Computed values

Task: estimate the PBEsol+SOC result for MnFe7N2 in I4/mmm (remark: not the ground state).
Answer: density of states N(E) averaged over approximately EF ± 0.2 eV 1.087 states/eV per atom, largest local magnetic moment (spin contribution) 2.962 Bohr magnetons and magnitude of the largest atomic orbital magnetic moment 0.095 Bohr magnetons

Q: What does DFT-r2SCAN give for Cu2CdGeSeTe3 in Cm, no. 8 ((001)-plane biaxial strain: -1.5%) (remark: without LO-TO splitting)?
A: The highest Γ-point phonon frequency is 237 cm⁻¹.

Task: estimate the PET-OMAD-S (machine-learned potential) result for cesium silver bismuth chloride double perovskite.
Answer: formation energy from the elements -1.39 eV/atom

Q: What does DFT-HSE06 give for manganese silver gold sulfide (MnAg2AuS4) in I-42m, no. 121?
A: The calculated bandgap energy is 0.00 eV.

Q: What does DFT-PBEsol give for chalcopyrite lithium indium telluride ((110)-plane biaxial strain: +1.6%)?
A: The average volume per atom is 33.0 Å^3/atom.

Task: estimate the MACE-MPA-0 (machine-learned potential) result for intermetallic Ca2Pd3Ag in R-3m, no. 166.
Answer: bulk modulus B0 75 GPa

Task: estimate the DFT-r2SCAN result for ordered La5Mg0.5Cd0.5 in I4/mmm, no. 139.
Answer: bulk modulus B0 25 GPa

Q: What does DFT-PBEsol give for intermetallic V4IrAu in P4/mmm, no. 123?
A: The average volume per atom is 13.8 Å^3/atom.

Q: What does rMS-RPBEl give for PbSiO3 (lead metasilicate) in Pm-3m, no. 221 ((001)-plane biaxial strain: -1.5%)?
A: The average volume per atom is 10.3 Å^3/atom.
Experimentally, unstrained PbSiO3 (P2/c) has a volume of 14.93 Å³/atom (diffraction).

Q: What does DFT-HSE06 give for ordered Mg0.2Zn0.8Te in I-4, no. 82?
A: The calculated bandgap energy is 2.42 eV.

Q: What does PET-OMat-S (machine-learned potential) give for BaAu2Cu3 in P6/mmm?
A: The G_VRH is 28.80 GPa, the Hill Young's modulus EH is 76.99 GPa, the elastic tensor component C11 is 105.1 GPa, the elastic tensor component C12 is 51.84 GPa, the elastic tensor component C13 is 66.92 GPa and the elastic tensor component C33 is 140.9 GPa.

Q: What does DFT-r2SCAN give for Fr2Na3Br2Cl3 in Cm, no. 8?
A: The ω_max(Γ) of the simulation cell is 197.7 cm⁻¹ and the ΔH_mix relative to Fr2Na3Br5 (C2/m) and Fr2Na3Cl5 (C2/m) is 2.373 meV atom⁻¹.